Calculated properties

PET-OMAD-S (machine-learned potential) run on InAlSb2 (P-4m2), biaxial ε∥ = +2%, (001) plane finished: volume per atom = 32 Å3/atom
PET-OMAD-S (machine-learned potential) run on GaAl2As3 (C222_1) (remark: without LO-TO splitting) finished: highest-frequency Γ mode without LO–TO splitting = 369 cm-1
GLLB-SC run on half-Heusler HfPdSn (F-43m), +2.4% biaxial strain parallel to (111), zero out-of-plane strain finished: computed E_gap = 0.2 eV
MS-PBEl run on TiMo3S2Se6 (P3m1) (remark: doubtful: it includes the strain energy of another functional's geometry) finished: E_f = -0.7 eV atom⁻¹
PBEsol+D3(BJ) run on Rb2SrCdCl6 (Fm-3m) finished: elastic modulus C44 = 1.44 GPa, Poisson's ratio νH in the Hill approximation = 0.399
HISS run on Pb2SeTe (Pmm2), +2.4% uniaxial strain along [010] finished: computed E_gap = 0.9 eV; vs measured: unstrained PbSe0.5Te0.5 (alloy, Fm-3m): band gap = 0.3 eV (300 K, optical gap)
DFT-PBEsol run on Al5Si (Cmmm) finished: softest optical mode frequency at q = 0 (negative if unstable) = 127.1 cm-1
DFT-r2SCAN run on Pt7Ga (Fm-3m) finished: electron-phonon coupling parameter = 0.605, electron mean free path λ (300 K) = 3.139 nm
DFT-PBEsol run on Sr2ScIn3O8 (Cm) finished: transverse elastic wave velocity in the polycrystal = 3.251 km/s, θD from elastic constants = 458.6 K
RPA@r2SCAN run on K2Tl2Se3S (Fmm2) finished: E_f = -0.8 eV atom⁻¹
DFT-r2SCAN run on HfIrAuSn (I-4m2) finished: near-Fermi-level density of states (DOS, window half-width ≈ 0.2 eV) = 0.331 states/eV per atom, Fermi velocity averaged over the Fermi surface = 3.092 10⁵ m/s
DFT-PBEsol run on Ra2ZrSnO6 (Fm-3m), biaxial ε∥ = +1%, (001) plane finished: volume per atom = 15 Å3/atom
DFT-PBEsol run on HgTe (F-43m) (remark: doubtful: two programs disagree under PBEsol) finished: κl,avg (300 K) = 2.220 W/m·K, mean κ_lat of the monoisotopic crystal at T = 300 K = 2.230 W/m·K; vs measured: thermal conductivity = 2 W/(m K) (sphalerite, 300 K)
WC run on HfMoGe (Pnma), biaxial ε∥ = +4.5%, (100) plane finished: near-Fermi-level density of states (DOS, window half-width ≈ 0.4 eV) = 0.528 states/eV per atom
DFT-PBEsol run on Mg2TiO4 (P-3m1), +4.5% shear strain between [1-100] and [0001] (remark: without LO-TO splitting) finished: highest-frequency Γ mode without LO–TO splitting = 758 cm-1; vs measured: unstrained Mg2TiO4 (alloy, Fd-3m): highest zone-centre phonon = 728 cm⁻¹ (Raman spectroscopy)
N12-SX run on Mg2Pt (I4/mcm), in the unit cell of Mg2Ni finished: near-Fermi-level density of states (DOS, window half-width ≈ 0.2 eV) = 0.143 states/eV per atom
DFT (LDA) run on CuAgGa2Se2Te2 (P1) (remark: doubtful: it includes the strain energy of another functional's geometry) finished: E_f = -0.3 eV atom⁻¹
optB88-vdW run on Co2Ir (P-6m2), in the unit cell of Ru2Ir finished: computed E_gap = 0.0 eV
MS-B86bl run on YPd2Al (R-3m) finished: near-Fermi-level density of states (DOS, window half-width ≈ 0.2 eV) = 0.519 states/eV per atom, Fermi velocity averaged over the Fermi surface = 6.235 10⁵ m/s
r2SCAN+SOC run on ZrPd4Pt4 (Cm) finished: near-Fermi-level density of states (DOS, window half-width ≈ 0.4 eV) = 0.840 states/eV per atom, enthalpy of mixing ΔH_mix from the I4/mmm end members ZrPt8 and ZrPd8 = -23.62 meV/atom
PET-OMAD-S (machine-learned potential) run on HfZn3 (I4/mmm) finished: max. Γ phonon freq. (computed cell) = 209.3 cm-1
GW (G0W0 from r2SCAN) run on kesterite Cu2ZnSnSe4, at p = 6 GPa finished: computed minimum direct band gap = 0.501 eV; vs measured: Cu2ZnSnSe4 (I-4) at ambient pressure: band gap = 1.0 eV
DFT-PBEsol run on Rb2AuH5 (I4mm) (remark: without LO-TO splitting) finished: highest-frequency Γ mode without LO–TO splitting = 2035 cm-1
DFT-HSE06 run on MgZn2O3 (I-4m2), biaxial ε∥ = -2.25%, (110) plane finished: computed E_gap = 3.2 eV; vs measured: MgZn2O3 (alloy, P63mc): band gap = 3.99 eV (film, optical transmission)